Simulation summary

| crystal | space group | case | theory | remark | result | measured |
|---|---|---|---|---|---|---|
| CsErCdTe3 | Cmcm | uniaxial strain ε = +1.5% along [001] | HSE | - | magnetization M 0.50 μB per atom | - |
| PbPdPt2O6 | Cmmm | - | GGA-PBEsol | - | K0 195 GPa | - |
| CoPd4Ga5 | P4/mmm | - | MACE-MPA-0 (machine-learned potential) | - | modulus of rigidity (Hill average) 25.92 GPa; E_Hill 72.90 GPa; elastic stiffness c11 153.0 GPa; elastic stiffness c12 106.0 GPa; elastic stiffness c13 126.2 GPa; elastic stiffness c33 151.6 GPa | - |
| Ba4Sn2As5 | P2/m | - | r²SCAN | - | formation energy -0.86 eV/atom | - |
| ZnS (zinc sulphide) | P6_3mc | uniaxial strain ε = +2.25% along [1-100] | r²SCAN | - | volume 19.7 Å³/atom | unstrained ZnS (16-layer polytype, P63mc): volume = 19.78 Å³/atom (diffraction) |
| SrTa4O11 | P6_322 | uniaxial strain ε = +1% along [1-100] | GGA-PBEsol | - | electron effective mass m* 2.07 m_e | - |
| VO2 (vanadium dioxide) | Fm-3m | at the lattice parameters of WO2 | rSCAN | - | density of electronic states g(E) within roughly 0.2 eV on either side of the Fermi level 0.797 states/eV per atom; average band velocity magnitude at EF 1.352 10⁵ m/s; degree of spin polarisation around EF 99.85 %; largest local magnetic moment (spin contribution) 1.230 Bohr magnetons | - |
| C2H2N6O4 | P2_1/c | - | r²SCAN+rVV10 | doubtful | orientationally averaged effective hole mass (harmonic average) 5.558 m_e | - |
| FeCoPd2 | Pmmm | - | GGA-PBEsol | - | ρ 10.50 g/cm³; average nearest-neighbour interatomic distance 2.626 Å; lattice parameter along the a axis 2.641 Å; lattice parameter b 3.703 Å; lattice parameter c 5.296 Å; average Pd-site bond length (12 nearest neighbors) 2.636 Å | - |
| Pb4Cd2Se3Te3 | Cm | - | HSE | - | formation energy -0.49 eV/atom | - |
| TiZrSnS6 | R-3 | R-3 ordered phase, 100% dissimilar pairs | SevenNet-l3i5 (machine-learned potential) | doubtful: it includes the strain energy of another functional's geometry | formation energy -1.02 eV/atom | - |
| Ir7Ni | Fm-3m | - | HSE | - | magnetization M 0.35 μB per atom | - |